First-principles data

Within r2SCAN meta-GGA, MoNb (P4/nmm, No. 129) is found to have an unscreened Drude plasma frequency ħω_p of 8.03 eV, a smallest principal value of unscreened ħω_p of 7.91 eV, a lowest plasmon frequency of 11.07 eV, a −ε′/ε″ (633 nm) of 0.14, a solar energy absorption of an opaque layer of 32 % and a T_lum (film thickness 10 nm) of 15 %.
Within r2SCAN meta-GGA, Pd5AuBi4 (I4) is found to have a DOS(EF) (with SOC) of 0.40 per eV per atom.
Within r2SCAN meta-GGA, IrLaGeP (P4/nmm, No. 129) is found to have an optical dielectric constant (real part, 633 nm) of 15 and an imaginary relative permittivity (2nk) at 633 nm of 9.6.
Within r²SCAN+rVV10, CrSbS4 (C2/m, No. 12) is found to have a magnitude of the Cr spin magnetic moment with spin-orbit coupling of 2.68 Bohr magnetons.
GaAg6Ca12 (Im-3, No. 204) was studied in r2SCAN meta-GGA, where its Ca 3d PDOS at EF (states/eV/Ca atom) equals 0.64, its Ag 4d PDOS at EF (states/eV/Ag atom) equals 0.021, its Ga 4s PDOS at EF (states/eV/Ga atom) equals 0.006 and its Ga 4p PDOS at EF (states/eV/Ga atom) equals 1.03.
In experiments on C12H14O16Zn3 (P-1), the volume is 9.74 Å³/atom (298 K, diffraction). C12H14O16Zn3 (P-1) was studied in r²SCAN+rVV10, where its volume per atom equals 9.2 A^3/atom.
Hf2ZrRh4Si4 (Immm) was studied in r2SCAN meta-GGA, where its interband part of Im ε(ω) at a photon energy of 3 eV equals 14 and its interband part of Im ε(ω) at a photon energy of 5 eV equals 8.7.
Within r²SCAN+rVV10, Y2S3 (C2/c) is found to have a me* of 0.54 m₀.
Within r²SCAN+rVV10, Cu2PbTl2Br6 (C2/m, No. 12) is found to have an E_f of -0.69 eV per atom.
In7Cu2Sr3 (R-3m, No. 166) was studied in r2SCAN meta-GGA, where its interband part of Im ε(ω) at a photon energy of 0.5 eV equals 84, its interband part of Im ε(ω) at a photon energy of 0.75 eV equals 49, its interband part of Im ε(ω) at a photon energy of 1 eV equals 42, its interband part of Im ε(ω) at a photon energy of 1.25 eV equals 29, its interband part of Im ε(ω) at a photon energy of 1.5 eV equals 25 and its interband part of Im ε(ω) at a photon energy of 2 eV equals 16.
Within HSE06 hybrid DFT, HoSm4N5 (I4, No. 79) (remark: 4f levels left out) is found to have a computed energy gap of 0.72 eV.
Within r²SCAN+U+rVV10, VAgCsBr6 (C2, No. 5) is found to have a total magnetic moment per atom of 0.00 μB per atom.
Within r²SCAN+rVV10, the 237Np Mössbauer spectrum of K4PaNp3S8 (R-3m) is found to have a chemical isomer shift of neptunium with respect to NpAl2 of 22 mm/s.
Li2VO2F (C2/m) was studied in HSE06 hybrid DFT, where its maximum absolute site-projected moment within V spheres equals 1.49 Bohr magnetons.
In experiments on SnS (Pnma), the refractive index is 3.6 (single crystal, doped, infrared reflectivity). Within r²SCAN+rVV10 shifted to the HSE06 gap, herzenbergite (tin monosulfide) is found to have an a-axis refractive index at 589 nm of 4.12, a real part of the refractive index for E ∥ b at 589 nm of 4.66 and a refractive index along the c axis at 589 nm of 4.26.
Au4Pd2Ti (C2/m, No. 12) was studied in r2SCAN meta-GGA, where its DOS(EF) (with SOC) equals 0.50 per eV per atom.
Within r2SCAN meta-GGA, CsPO2Cl2 (Pnma, No. 62) is found to have an E_f of -1.92 eV per atom.
Experimentally, SnSeS (alloy, P-3m1) has a band gap of 1.59 eV (nanostructure, diffuse reflectance). Within HSE06 hybrid DFT, SnSeS (C2/m, No. 12) is found to have a computed energy gap of 1.19 eV.
Ba3Ag4Ga2 (C2/m) was studied in r2SCAN meta-GGA, where its local magnetic moment on Ga equals 0.11 Bohr magnetons.
Mg2SbO6As (Cmcm, No. 63) was studied in r2SCAN meta-GGA, where its electric field gradient (EFG) Vzz at magnesium nuclei equals 0.97 ×10²¹ V/m², its asymmetry parameter of the electric field gradient at Mg equals 0.93, its magnitude of e²qQ/h at the Mg site equals 4.64 MHz, its highest Mg NQR frequency equals 1.24 MHz, its electric field gradient (EFG) Vzz at antimony nuclei equals -28.8 ×10²¹ V/m² and its asymmetry parameter of the electric field gradient at Sb equals 0.20.
Within r2SCAN meta-GGA, Pd3Ge (Cmcm, No. 63) is found to have an E_f of -0.41 eV per atom.
Sr2CaAl2P4 (C2/m) was studied in r²SCAN with spin–orbit coupling, where its spin-splitting energy ΔE (VB) equals 0.00 meV, its valence-band spin-splitting coefficient α equals 0.00 eV Å, its conduction-band spin splitting equals 0.00 meV and its spin-splitting parameter α of the conduction band equals 0.00 eV Å.
InTl2K3O6 (C2/m, No. 12) was studied in r2SCAN meta-GGA, where its E_f equals -1.39 eV per atom.
Within r2SCAN meta-GGA, HfRu2Al10 (Cmcm) is found to have an average partial charge on hafnium by Bader partitioning of 1.38 e, an average partial charge on ruthenium by Bader partitioning of -5.86 e and an average partial charge on aluminum by Bader partitioning of 1.03 e.